Simulation summary

At the PBEsol+D3(BJ) level, orthorhombic SnMg2Rb4Si [Amm2] (remark: doubtful: the gap is so narrow that the bands may be inverted) shows a conduction-band effective mass of 0.11 m₀.

At the r2SCAN+D3(BJ) level, C2H12Ga2N2 [P21/c] (remark: doubtful) shows a conduction-band effective mass of 1.09 m₀.

According to DFT (PBEsol), M-type LuTaO4 [C2/c] (-0.5% biaxial strain in the (001) plane) has a conduction-band effective mass of 1.50 m₀.

At the DFT (r2SCAN) level, trigonal TiBaAs2O8 [P-3] (remark: doubtful) shows a conduction-band effective mass of 2.50 m₀.

At the rev-vdW-DF2 level, monoclinic Se2S [P2_1] (biaxial ε∥ = -1.2%, (001) plane) (remark: doubtful: it relaxed to a cell whose proportions differ from the given one's by over 8%) shows a conduction-band effective mass of 0.35 m₀.

According to DFT (PBEsol), cubic TaBiBa2O6 has a conduction-band effective mass of 0.70 m₀.

According to HISS, triclinic C20H16 [P-1] (at p = 3 GPa) (remark: doubtful) has a conduction-band effective mass of 2.99 m₀.

According to DFT (PBEsol), monoclinic BaTeF6 [C2/m] (remark: doubtful) has a conduction-band effective mass of 1.32 m₀.

At the DFT (PBEsol) level, monoclinic LaY3Ge2Mo2O16 [C2] (biaxial ε∥ = +1.5%, (010) plane) (remark: doubtful) shows a conduction-band effective mass of 2.24 m₀.

In experiments on unstrained Ga2O3 (beta, monoclinic, C2/m), the electron mass is 0.28 m_e. According to DFT (r2SCAN), orthorhombic Ga2O3 [Cmcm] (lattice parameters set to Al2O3 values) has a conduction-band effective mass of 0.27 m₀.

According to DFT (r2SCAN), orthorhombic HgZnCdMgTe4 [Pmm2] (-1% uniaxial deformation along [010]) has a conduction-band effective mass of 0.10 m₀.

At the DFT (PBEsol) level, Sn2Pb2SSe3 [P3m1] (at 4.5 GPa) (remark: doubtful: the gap is so narrow that the bands may be inverted) shows a conduction-band effective mass of 0.14 m₀.